hexagonal Ga3IrGd2 [P6_3/mmc, No. 194] by PBE+U => lattice parameter a 5.571 Å, unit-cell edge length c 8.653 Å
orthorhombic Ba2SiO4 by PBEsol => lattice parameter a 7.458 Å, cell length b 5.751 Å, unit-cell edge length c 10.20 Å, D_calc 5.570 g/cm^3, average nearest-neighbor distance 1.924 Å; vs measured: a = 7.507, b = 5.811, c = 10.22 Å (powder XRD, on the paper's own axes), density = 5.4 g/cm³